Crystal & Symmetry & Case & Theory & Remark & Result & expt. \\
\hline
HfMo$_{4}$Sc & F$\bar{4}$3m & - & r²SCAN & - & ρ(300 K) 18.3 uOhm cm & - \\
AlGa$_{2}$Pd$_{4}$Sc & P4/mmm & - & r²SCAN & - & formation energy per atom -0.81 eV/atom & - \\
Pt2ZrTiS4Se4 & C2/m & - & HSE06+D3(BJ) & - & formation energy per atom -0.93 eV/atom & - \\
O$_{2}$SrV & C2/m & - & r²SCAN & - & highest spin magnetic moment among all atomic sites 2.482 μB & - \\
IrRuSi$_{2}$Zr & I$\bar{4}$m2 & fixed ZrRuCoSi$_{2}$ cell & HSE & - & calculated energy band gap 0.00 eV & - \\
GaN$_{6}$Sc$_{3}$Y$_{2}$ & P$\bar{6}$m2 & - & GGA-PBEsol & - & electron effective mass m* 0.49 m_e & - \\
C$_{2}$CuK & P4/mmm & - & SCAN & - & V/N 22.1 Å³ per atom & C2CuK (P42/mmc): volume = 22.92 Å³/atom (diffraction) \\
CN$_{2}$Zn & R$\bar{3}$m & - & PBEsol+D3(BJ) & - & calculated min. direct gap 3.310 eV & - \\
LuNbSe$_{4}$ & C2/c & - & N12 & - & mean density of states in a window of roughly ±0.4 eV centred on E$_{F}$ 0.178 states/eV per atom & - \\
C$_{2}$GaSc$_{4}$ZnZr$_{2}$ & I4/mmm & - & HSE & doubtful: the cell and its end members may not have kept one structure & mixing enthalpy with respect to P4/mmm Sc$_{2}$ZrGaC and P4/mmm Sc$_{2}$ZrZnC -14.36 meV per atom & - \\
AlInN$_{6}$Sc$_{4}$ & C2/m & - & HSE & - & calculated min. direct gap 2.841 eV & - \\
AlCo$_{7}$ & Fm$\bar{3}$m & uniaxial [001] strain of -0.75% & r²SCAN & - & mean density of states in a window of roughly ±0.2 eV centred on E$_{F}$ 0.666 states/eV per atom; spin polarization near E$_{F}$ -63.27 %; highest spin magnetic moment among all atomic sites 1.915 μB; E$_{strain}$ 0.071 meV per atom; σ$_{uniaxial}$ (tensile > 0) -0.356 GPa & - \\
W7Ge & Pm-3 & - & LDA & - & calculated energy band gap 0.00 eV & - \\
Cd5S2Se2Te & R3m & - & r²SCAN & - & calculated density 6.627 g cm⁻³; nearest-neighbor distance averaged over all atoms 2.805 Å; lattice parameter a 3.999 Å; Cd-site bond distance averaged over the first neighbor shell 2.820 Å & - \\
As$_{4}$BIn$_{4}$Sb & R3m & - & GGA-PBEsol & - & mean density of states in a window of roughly ±0.2 eV centred on E$_{F}$ 0.035 states/eV per atom & - \\
FLaPbS$_{2}$ & P4/nmm & - & r²SCAN & - & direction-averaged hole mass m$_{h}$ (harmonic mean) 0.955 m_e & - \\
La3Hg2 & I4/mmm & - & HSE & - & frequency of the lowest Γ-point optical mode (negative values denote imaginary frequencies) 37.93 cm-1 & - \\
CuO & F$\bar{4}$3m & uniaxial [110] strain of +2.4% & LDA & without LO-TO splitting & top zone-centre optical mode 386 cm-1 & unstrained CuO (monoclinic (tenorite), C2/c): highest zone-centre phonon = 625 cm⁻¹ (powder, 300 K, Raman spectroscopy) \\
HfPt2Ni & P4/mmm & - & LAK & doubtful: it includes the strain energy of another functional's geometry & formation energy per atom -0.93 eV/atom & - \\
ordered Zn$_{0.5}$Hg$_{0.5}$Se & Cm & uniaxial [001] strain of +2% & r²SCAN & - & V/N 26.1 Å³ per atom & - \\
WC-type BRu & - & - & CHGNet 0.3.0 (machine-learned potential) & - & frequency of the lowest Γ-point optical mode (negative values denote imaginary frequencies) 248.7 cm-1 & - \\
Al$_{6}$N$_{8}$SiZn & P$\bar{4}$2m & - & GGA-PBEsol & - & V/N 10.4 Å³ per atom & - \\
HgNa$_{2}$Te$_{2}$ & P2$_{1}$/m & - & GGA-PBEsol & - & calculated density 6.048 g cm⁻³; nearest-neighbor distance averaged over all atoms 3.028 Å; lattice parameter a 6.279 Å; b-axis lattice constant 3.214 Å; lattice constant c 13.82 Å; β (conventional cell) 98.82 ° & - \\
Al$_{2}$InN$_{4}$Sc & P$\bar{4}$m2 & +2.4% biaxial strain parallel to (001), zero out-of-plane strain & r²SCAN & - & E$_{strain}$ 15.84 meV per atom; mean in-plane normal stress in the tension-positive convention 8.232 GPa & - \\
ordered In$_{0.4}$Al$_{0.6}$P & R3m & - & WC & doubtful: it includes the strain energy of another functional's geometry & formation energy per atom -0.42 eV/atom & - \\
AuC$_{2}$Na & P$\bar{6}$m2 & - & LDA & - & calculated energy band gap 1.76 eV & - \\
V2Al3 & C2/m & +2% uniaxial strain along [001] & PET-OMAD-S (machine-learned potential) & - & E$_{strain}$ 2.905 meV per atom; σ$_{uniaxial}$ (tensile > 0) 3.206 GPa & - \\
ordered GaP$_{0.5}$As$_{0.5}$ & Cm & - & PBEsol+D3(BJ) & - & formation energy per atom -0.29 eV/atom & - \\
CrGe$_{4}$ & Im$\bar{3}$m & - & PBEsol+SOC & - & mean density of states in a window of roughly ±0.2 eV centred on E$_{F}$ 0.638 states/eV per atom; highest spin magnetic moment among all atomic sites 1.577 μB; maximum absolute site-resolved orbital moment m$_{orb}$ 0.012 μB & - \\
As$_{2}$Mg$_{3}$NaPZn & Pmm2 & - & PET-OMat-S+D3(BJ) (machine-learned potential) & - & frequency of the lowest Γ-point optical mode (negative values denote imaginary frequencies) 29.06 cm-1 & - \\
GaO$_{2}$Pd & P6$_{3}$/mmc & - & GGA-PBEsol & - & ρ(300 K) 4.6 uOhm cm & - \\
CdS$_{7}$SeZn$_{7}$ & P3m1 & - & r²SCAN & doubtful & κ$_{L}$,c(300 K) 5.822 W/(m K) & - \\